Computed values

We ran r2SCAN+rVV10 on Mo2 O11 Ta2 (space group R-3m, #166) and found that its V/N is 15.2 A^3/atom. When Na1 O3 Rb1 Si1 (space group P21, #4) is calculated with r2SCAN meta-GGA, the V/N is 14.7 A^3/atom. When CsLiTeO3 (space group R3m) is calculated with G0W0 with spin-orbit coupling, the calculated energy gap is 6.12 eV. We ran r2SCAN meta-GGA on Ga1 Ge2 O6 Rb1 (space group Fdd2, #43) and found that its E_form is -1.88 eV/atom. When Be2 Ir1 Ru1 (space group Fm-3m, #225) is calculated with r2SCAN meta-GGA, the width of the spectral range with hyperbolic behavior is 0.00 eV, the C*_ab is 23, the L* is 95, the a* value is -6, the b* is 22 and the smallest principal plasma frequency ħω_p is 9.95 eV. We ran r2SCAN meta-GGA on MAX-phase Hf2SnN and found that its crystal density is 12.24 g/cm³, its decomposition energy (negative if stable) is 65 meV atom⁻¹, its cohesive energy E_c is 6.28 eV/atom and its D(E_F) is 0.37 per eV per atom. When tetragonal BiOBr (space group P4/nmm, #129) is calculated with r2SCAN+rVV10, the m*_DOS,e is 0.46 m₀, the smallest principal value of the conduction-band effective mass tensor is 0.27 m₀, the m*_e along the heaviest axis is 1.37 m₀, the interband spacing to the next-higher band at the electron band edge is 0.45 eV, the density of states effective mass of holes m_dh is 3.36 m₀ and the m_h* along the lightest direction is 0.87 m₀. Experimentally, Ge1 Te4 Zr1 (Cmc21) has a band gap of 0.5 eV (photoresponse onset). We ran HSE06 hybrid DFT on Ge1 Te4 Zr1 (space group Cmc21, #36) and found that its calculated energy gap is 0.75 eV. We ran r2SCAN meta-GGA on grumiplucite (Bi2HgS4) (space group C2/m) and found that its electronic part of the relative permittivity (ε_el) is 10.02. We ran DFT (PBEsol) on Ga1 N1 Ti2 (space group P63/mmc, #194) and found that its V/N is 12.7 A^3/atom. We ran r2SCAN meta-GGA on hP12-WB2 and found that its E_form is -0.33 eV/atom. When B2 K1 Nb1 O6 (space group Pmn21, #31) is calculated with r2SCAN, of the electrons alone, at long wavelengths, the optical anisotropy Δn is 0.017 and the refractive index n is 1.783. When KInSnTe4 (space group Immm) is calculated with r2SCAN+rVV10, the V/N is 33.1 A^3/atom. We ran at 0 K, r2SCAN on Ba1 Cs1 H6 Rh1 (space group F-43m, #216) and found that its maximum clamped Pockels coefficient r^S is 8.59 pm/V, its maximum clamped electro-optic figure of merit n³r is 54.3 pm/V and its largest clamped electro-optic figure of merit n³r/ε with ε along the field is 5.64 pm/V. We ran r2SCAN+rVV10 on Br7 Cs1 Ga1 Sb1 (space group Cmc21, #36) and found that its calculated smallest direct gap is 3.15 eV. In the lab, LaSb (NaCl type, Fm-3m) shows a band gap of 0 eV (a metal, no gap). When B2 LaSb is calculated with r2SCAN+rVV10, the calculated energy gap is 0.00 eV. When As3 Ge1 Ir1 (space group P21, #4) is calculated with r2SCAN meta-GGA, the net magnetic moment μ is 0.00 μB per atom. We ran PBEsol with the coupling to phonons on Ra1 Sb1 Sr1 (space group I4/mmm, #139) and found that its γ is 3.83 mJ/(mol K²). We ran r2SCAN's bands fitted to HSE06's (with spin-orbit coupling) on SnICl (space group Pnma) (temperature: 300, bands: hse06, carriers: holes, doping: 19) and found that its HSE06+SOC band gap of the bands used is 2.96 eV. We ran r2SCAN+rVV10, from the Fermi surface on Nd1 Ni1 Sb1 (space group P63/mmc, #194) and found that its directionally averaged Drude plasma energy is 2.76 eV. When As12 Re1 Sn2 Tc5 (space group Cmc21, #36) is calculated with HSE06 hybrid DFT, the calculated smallest direct gap is 1.26 eV and the calculated SOC-corrected band gap is 1.05 eV. We ran DD-r2SCANH with spin-orbit coupling on I1 K1 O3 (space group R3c, #161) and found that its DD-r2SCANH minimum direct gap minus fundamental gap is 0.00 eV. We ran r2SCAN meta-GGA on CuGaGe2P4 (space group P-42m) (temperature: 300) and found that its Γ_4ph/Γ_total of heat-carrying phonons at room temperature (r2SCAN, BTE) is 10 %, its cutoff MFP giving half of the total lattice thermal conductivity at room temperature by the BTE with the r2SCAN meta-GGA is 395.7 nm and its r2SCAN gain in phonon thermal conductivity at room temperature with all elements monoisotopic is 10.4 %. We ran r2SCAN, from the optical spectrum on Cl9 Cu5 Li12 (space group Amm2, #38) (wavelength: 729, thickness: 10) and found that its Drude plasma energy ħω_p is 2.57 eV. When Ca1 Mg1 N4 Zr2 (space group R3m, #160) is calculated with r2SCAN meta-GGA, the net magnetic moment μ is 0.00 μB per atom. When LiTi2Zn2Al (space group P4/mmm) is calculated with the learned potential PET-MAD, at its own relaxed structure and not DFT's, the volume V after geometry optimisation with a machine-learned force field is 15.08 A^3/atom, the MLIP formation energy (MLIP-relaxed structures) is -0.271 eV/atom and the ML-potential decomposition energy (negative if stable, all structures relaxed with the same potential) is 40 meV atom⁻¹. We ran r2SCAN+rVV10, averaged at 300 K on Ag1 I6 Rb2 Sb1 (space group R-3, #148) and found that its avg. m_h* is 0.39 m₀. When Mo1 S4 Ta1 (space group Cm, #8) is calculated with r2SCAN meta-GGA, the crystal density is 5.74 g/cm³, the decomposition energy (negative if stable) is 12 meV atom⁻¹, the cohesive energy E_c is 5.31 eV/atom and the D(E_F) is 0.36 per eV per atom. We ran optB86b-vdW on F1 Ir1 Li2 (space group P63/mmc, #194) and found that its net magnetic moment μ is 0.00 μB per atom. When Ac2 Br1 P1 (space group R-3m, #166) is calculated with anisotropic Eliashberg theory in PBEsol, the T_c (aniso. Eliashberg) is 0.0 K. When Li3 N2 Y1 (space group P-3m1, #164) is calculated with r2SCAN meta-GGA, the V/N is 9.8 A^3/atom. We ran r2SCAN meta-GGA on Mg2 Pd1 (space group I4/mcm, #140) and found that its net magnetic moment μ is 0.00 μB per atom.